CuZr (Cm), biaxially strained by +1% in the (010) plane
functional: EAM (force field)
remark: doubtful: it relaxed to a cell whose proportions differ from the given one's by over 8%
volume: 18.4 Å³ per atom

YPt3B (Pm-3m)
functional: PET-OMat-S (machine-learned potential)
volume: 16.3 Å³ per atom

SnSi4C2Ge3 (Cm), biaxially strained by +2% in the (001) plane
functional: DFT-PBEsol
volume: 17.9 Å³ per atom

Ta5TiC6 (Cmmm)
functional: WC
volume: 10.9 Å³ per atom

BaSrBi (Imm2)
functional: DFT-PBE
volume: 43.3 Å³ per atom

SiPd (F-43m)
functional: RPBE
volume: 20.8 Å³ per atom
measured: SiPd (Pnma): volume 14.51 Å³/atom (diffraction)

PbBi2SnO6 (R3), biaxially strained by +1% in the (10-10) plane
functional: MACE-MPA-0 (machine-learned potential)
volume: 16.6 Å³ per atom

HfTi4N5 (I4/m), ε_[100] = -1.6%, uniaxial
functional: GFN1-xTB (tight binding)
volume: 9.2 Å³ per atom

PbHfCl6 (Pmma)
functional: rVV10
volume: 27.7 Å³ per atom

LiGaCl4 (lithium tetrachlorogallate) (C2/m), ε_[010] = +1.5%, uniaxial
functional: PBE+D3(BJ)
volume: 21.2 Å³ per atom

MgMnTe4 (P21/c)
functional: SevenNet-0 (machine-learned potential)
volume: 28.5 Å³ per atom

InGaSTe (Fmmm)
functional: DFT-r2SCAN
volume: 27.8 Å³ per atom

SiGe (Pmma)
functional: DFT (LDA)
volume: 21.2 Å³ per atom

AlB3As4 (Imm2)
functional: PBE+D3(BJ)
volume: 19.0 Å³ per atom

PdTe2 (Pa-3)
functional: rev-vdW-DF2
volume: 25.4 Å³ per atom
measured: PdTe2 (P-3m1): volume 23.90 Å³/atom (113 K, diffraction)

Ti3GeO8 (P4/mmm)
functional: DFT-r2SCAN
volume: 9.1 Å³ per atom